DFT results

compound; symmetry; system; method; remark; volume per atom [Å3/atom]; experiment
Ti₃W₃Al₂C₄ (titanium tungsten aluminum carbide); P3m1; -0.8% uniaxial strain along [0001]; r2SCAN; -; 12.2; -
Hf₂Cu₂SnSiAs₂; P4̄m2; -; HISS; -; 16.9; -
RbKBrI; P4/mmm; -; LDA; -; 39.2; -
Ni₂Pd₄Cu₃In₃ intermetallic; P3m1; at 3 GPa; PET-OMat-S (machine-learned potential); -; 14.8; -
Cd₃MnTe₄ (cadmium manganese telluride); R3m; spins alternating (10-10) planes; PBEsol; -; 33.0; -
fergusonite lutetium orthoniobate; -; -; PBEsol; -; 11.7; -
GdTlS₂ (gadolinium thallium sulfide); R3̄m; -; MS-B86bl; -; 27.3; -
RhAu5; C2/m; -; HSE06; -; 16.9; -
Lu₃O₄I; P4/mmm; -; PET-MAD-S 1.6 (machine-learned potential); -; 16.6; -
TiAu₄ intermetallic; Pnma; -0.75% biaxial strain in the (001) plane; EAM (force field); -; 17.4; -
CaAu₂Si₂ (calcium gold silicide); I4/mmm; -; PET-MAD-S 1.6 (machine-learned potential); -; 19.0; volume = 18.70 Å³/atom (diffraction)
In₂Al₄N₅Sb; P3m1; -; PBEsol; -; 14.3; -
TiTaCo₄Pt₂ intermetallic; Pmm2; -; PET-OMat-S (machine-learned potential); -; 13.2; -
1T-palladium diselenide; -; +2.4% uniaxial strain along [0001]; r2SCAN; -; 20.9; unstrained PdSe2 (Pbca): volume = 21.20 Å³/atom (diffraction)
VNO₂F₆; Cmmm; -; LDA+U; doubtful: it relaxed to a cell whose proportions differ from the given one's by over 8%; 10.5; -
Fe₂WMoS₈ (iron tungsten molybdenum sulfide); Imm2; -; r2SCAN+D3(BJ); doubtful; 17.3; -